Compound; Space group; System; experimental value; Method; Result
Ca₂NiO₄; Pbam, orthorhombic; -; -; r2SCAN+U; "mass density 4.16 g/cm3; energy above the lowest-energy combination of other phases 98 meV atom⁻¹"
LaCuSe₂; P2₁/c, monoclinic; temperature: 300; -; Boltzmann equation in r2SCAN+rVV10; "average lattice thermal conductivity at 300 K (r2SCAN+rVV10) 1.60 W/m-K; lowest directional κL at 300 K (r2SCAN, phonon BTE) 1.39 W/m-K; ratio of maximum to minimum directional lattice thermal conductivity at 300 K from the Boltzmann transport equation with the r2SCAN functional 1.30; mean phonon Γ/ω at 300 K (r2SCAN BTE) 4.9 %; off-diagonal fraction κOD/κL at 300 K (BTE, r2SCAN) 14 %"
YGa₂; P6/mmm, hexagonal; -; formation enthalpy = -204.3 kJ/mol (powder, high-temperature direct synthesis calorimetry); r2SCAN meta-GGA; ΔEf -0.8 eV per atom
BaZnO₂; P3₁21, trigonal; -; -; a calculation of effective masses (r2SCAN on HSE06's structure, without spin-orbit coupling); "smallest principal effective mass of holes 4.44 m0; maximum eigenvalue of the hole effective-mass tensor 4.97 m0; splitting between the top two valence bands at the VBM 0.06 eV; closest approach in energy of the next band to the lowest conduction band in the vicinity of the CBM 1.53 eV; smallest separation ΔE_min to the next band for near-edge hole states 0.00 eV; absolute CBM offset between spin channels 0.00 eV"